According to r2SCAN+D3(BJ), TiZrS4 [P-3m1] (-1.2% biaxial strain in the (0001) plane) has a mean atomic volume of 20.5 A^3/atom. At the DFT-LDA level, Ni₂CaSi₂ [I4/mmm] (at a pressure of 6 GPa) shows a cell parameter a of 3.851 angstrom, a unit-cell parameter c of 9.386 angstrom, a crystallographic density D_x of 5.097 g/cm3, a mean distance to the closest neighbouring atom of 2.386 angstrom and an average nearest-neighbor distance at the 4-coordinate Ni site of 2.237 angstrom. As measured, Ni2CaSi2 (I4/mmm) at ambient pressure has a = 3.987, c = 9.672 Å (diffraction). According to DFT (PBE), NbTaLi₂O₆ [R3̄] has an average electron effective mass of 0.62 mₑ. At the DFT (PBEsol) level, MoW₂O₉ [Cmmm] ((010) in-plane biaxial strain of +1%) shows a computed bandgap of 0.20 eV. According to PW91, InTe₂ [P3̄m1] ((001) in-plane biaxial strain of -1%) has an electronic DOS in a window of about ±0.2 eV centered on the Fermi energy of 0.611 states/eV per atom, an E_strain of 1.329 meV/atom and a direction-averaged in-plane stress σ_ip (positive for tension) of -0.592 GPa. At the DFT (PBE) level, Li₅PS₄Cl₂ [Amm2] shows a computed direct gap E_g,dir of 2.889 eV. At the PBE+D3(BJ) level, MoPI [P6̄m2] (at a pressure of 3 GPa) shows a computed bandgap of 0.00 eV. At the GW (G0W0 from PBE) level, ordered GaTe₀.₂₅Se₀.₇₅ [P3m1] shows a computed direct gap E_g,dir of 1.199 eV. According to DFT-LDA, rock-salt SrTe [Fm-3m] (-0.8% biaxial strain in the (001) plane) has a harmonic mean of the directional hole effective masses of 0.307 mₑ, an E_strain of 1.556 meV/atom and a direction-averaged in-plane stress σ_ip (positive for tension) of -0.878 GPa. According to DFT (PBEsol), GaB₂AsSb₂ [Imm2] has an average electron effective mass of 0.30 mₑ. According to DFT (PBE), TaNbWC3 [P-62c] has a crystallographic density D_x of 11.56 g/cm3, a mean distance to the closest neighbouring atom of 2.132 angstrom, a cell parameter a of 5.270 angstrom and a unit-cell parameter c of 5.896 angstrom. At the PBE0@PBE level, Ruddlesden-Popper barium orthostannate ((001) in-plane biaxial strain of -2.4%) shows a computed bandgap of 4.99 eV.